Computed values

- Al<sub>3</sub>P<sub>2</sub>As (No. 156), Ga at the Al position (next to 4 P), 1 in every 12 substituted: PBEsol a 3.917 Å, lattice parameter c 9.589 Å, mean dopant-site bond length (CN = 4) 2.380 Å, change in average atomic volume -0.116 %
- (100)-oriented TaWN<sub>2</sub> surface (No. 44), 7.3 Å thick layer: r2SCAN (remark: doubtful: it includes the strain energy of another functional's geometry) E<sub>surf</sub> 2.52 J/m2
- HfRuP (P31m), neutral P vacancy (next to 6 Hf and 3 Ru), 27-atom cell: r2SCAN electronic density of states near the Fermi level (within about 0.4 eV) 0.419 states/eV per atom
- HfSSe (P3m1), sheet, 5 layers: PBE+D3(BJ) cleavage energy 0.45 J/m2
- ZrNbO<sub>4</sub> (No. 115), neutral antisite Nb on the Zr sublattice, vs. pure elements, 24 atoms/cell: PET-MAD-S 1.6 (machine-learned potential) formation energy E<sub>f</sub> 3.43 eV
- β-Sn (I41/amd), (100) surface, 11.9 Å film: PBE E<sub>surf</sub> 0.39 J/m2 [measured: Sn (I41/amd): mean surface energy = 0.673 J/m² (at melting point, in vacuum, zero creep)]
- Fe<sub>3</sub>Co, (010)-cut slab, thickness ≈ 8 Å, indexed as {110} in the underlying cubic cell: r2SCAN electronic density of states near the Fermi level (within about 0.2 eV) 0.669 states/eV per atom, spin polarisation near the Fermi level -59.56 %, maximum atom-resolved spin moment 3.013 μ_B
- Mg2TiGeO6 (R3), N substituting for O (site 2 of 2), 1 in 24: r2SCAN+D3(BJ)-ATM net magnetic moment of the simulation cell (spin only) 1 μ_B, maximum atom-resolved spin moment 0.612 μ_B
- (11-20)-oriented Zn<sub>3</sub>S<sub>2</sub>Se surface (No. 156), 5.8 Å thick layer: LDA theoretical band gap E<sub>g</sub> 2.14 eV
- Sc<sub>3</sub>In<sub>2</sub>N<sub>5</sub> (No. 12), neutral Li at an interstitial site, vs. pure elements, 30 atoms/cell: PBEsol formation energy E<sub>f</sub> 2.32 eV
- (0001)-oriented Ni<sub>2</sub>O<sub>3</sub> surface (No. 167), 6.6 Å thick layer: r2SCAN magnetic moment 0.40 Bohr magnetons per atom
- CdSe, (110)-cut slab, around 8 Å in thickness: LDA electronic density of states near the Fermi level (within about 0.2 eV) 0.093 states/eV per atom
- Au: PBE+D3(BJ) (remark: doubtful) electronic density of states near the Fermi level (within about 0.4 eV) 0.259 states/eV per atom
- AgCu<sub>2</sub>Sn (No. 63): PET-OMAD-S (machine-learned potential) mean atomic volume 15.3 A^3/atom
- BiSb<sub>5</sub>Te<sub>9</sub> (No. 1), neutral missing Te atom (site 4 of 9), simulation box of 30 atoms: HSE06 theoretical widest band gap in the vicinity of the Fermi level 0.676 eV, theoretical HOMO-LUMO energy gap ΔE<sub>HL</sub> 0.676 eV
- (001)-oriented Li<sub>2</sub>CrO<sub>3</sub> surface (No. 15), 9.3 Å thick layer: PBE nearest-neighbor distance averaged over all atoms 1.815 Å, distance between the top and bottom atomic planes of the slab 8.792 Å, minimum nearest-neighbour distance 1.693 Å
- AgCu<sub>4</sub>Al<sub>5</sub> (No. 12), neutral missing Cu atom (12-fold site), simulation box of 30 atoms: PBE average nearest-neighbor outward relaxation at the defect site -0.054 Å, maximum host-atom displacement 0.241 Å
- Ti<sub>2</sub>SiGe, (100)-cut slab, ~7 Å thick, indexed on the ordered crystal's axes: PBEsol a 5.025 Å, b-axis lattice constant 6.542 Å, nearest-neighbor distance averaged over all atoms 2.477 Å, thickness between the outermost atoms 5.814 Å
- (11-20)-oriented AgInSn surface (No. 156), 8.5 Å thick layer: PBE+SOC E<sub>vac</sub> − E<sub>F</sub> 4.08 eV
- cubic LuH<sub>2</sub>, neutral native Lu interstitial, simulation box of 24 atoms: LDA (remark: doubtful) electronic density of states near the Fermi level (within about 0.4 eV) 0.316 states/eV per atom
- (11-20)-oriented TiSiC<sub>2</sub> surface (No. 156), 9.7 Å thick layer: PBEsol ionisation energy 4.31 eV
- (100)-oriented Ga<sub>2</sub>S<sub>3</sub> surface (No. 44), 12.6 Å thick layer: PET-MAD-S 1.6 (machine-learned potential) E<sub>surf</sub> 0.45 J/m2
- (10-10)-oriented Mo<sub>2</sub>Ni<sub>3</sub>P surface (No. 194), 12.2 Å thick layer: LDA electronic density of states near the Fermi level (within about 0.2 eV) 1.079 states/eV per atom
- zinc-blende GaP (F-43m), (110) surface, 5.8 Å film: r2SCAN ionisation energy 5.64 eV [measured: ionisation energy = 5.98 eV (single crystal, (110) face, 1x1 surface)]
- HfZrTi<sub>2</sub>O<sub>8</sub> (No. 3): BLYP mean atomic volume 13.5 A^3/atom
- (001)-oriented Si-II surface, 5.3 Å thick layer: PBEsol E<sub>vac</sub> − E<sub>F</sub> 4.17 eV [measured: Si (Fd-3m): work function = 4.85 eV (single crystal, (001) face, 2x1 reconstructed clean surface)]
- Ga<sub>2</sub>SeS (No. 164), atomically thin sheet, 3 monolayers: HSE06@PBE theoretical band gap E<sub>g</sub> 2.37 eV
- NaLiAl2O4 (C2221): PBEsol bulk modulus 87 GPa
- InTe (P63/mmc), sheet, 2 layers: LDA theoretical E<sub>g</sub>^dir 0.948 eV [measured: InTe (P63/mmc): band gap = 2.1 eV (film, 1 layer, scanning tunnelling spectroscopy)]
- InGaTe2 (R-3m): PBEsol electronic density of states near the Fermi level (within about 0.4 eV) 0.364 states/eV per atom
- (110)-oriented PbGe surface (No. 216), 9.1 Å thick layer: MACE-MPA-0 (machine-learned potential) E<sub>surf</sub> 0.42 J/m2
- WMoN<sub>2</sub> (No. 156): r2SCAN (remark: without LO-TO splitting) highest Γ-point phonon frequency 725 cm-1